{"compound": "VTiSi2", "space_group": "R-3m", "method": "LAK", "volume [Å³ per atom]": 15.7}
{"compound": "TiGeO4", "space_group": "P-421m", "method": "r²SCAN", "mean electron mass [electron masses]": 1.50}
{"compound": "AlSc3N4", "space_group": "Pm-3m", "method": "r2SCAN+rVV10", "remark": "doubtful: it includes the strain energy of another functional's geometry", "energy of formation [eV per atom]": -1.97}
{"compound": "α-HFeO2", "system": "alternating spin-up and spin-down (010) planes", "method": "WC", "largest spin moment on one atom [μB]": 3.704, "measured": "HFeO2 (Pnma): ordered moment = 3.64 μB (for Fe, 64.8 K, neutron powder diffraction)"}
{"compound": "SnCdSeTe", "space_group": "P3m1", "method": "PET-OMat-S (machine-learned potential)", "energy of formation [eV per atom]": -0.36}
{"compound": "HoBi", "space_group": "Fm-3m", "system": "+1.5% shear strain between [110] and [001]", "method": "GGA-PBEsol", "mean distance to the nearest neighbour [Å]": 3.140, "shortest distance from Bi to its first shell of neighbours [Å]": 3.140, "longest distance from Bi to its first shell of neighbours [Å]": 3.140}
{"compound": "WLa2O6", "space_group": "R-3", "method": "GGA-PBE", "volume [Å³ per atom]": 20.6, "measured": "WLa2O6 (Pmn21): volume = 15.04 Å³/atom (298 K, diffraction)"}
{"compound": "VTe2", "system": "atomically thin sheet", "method": "r²SCAN", "largest spin moment on one atom [μB]": 1.627}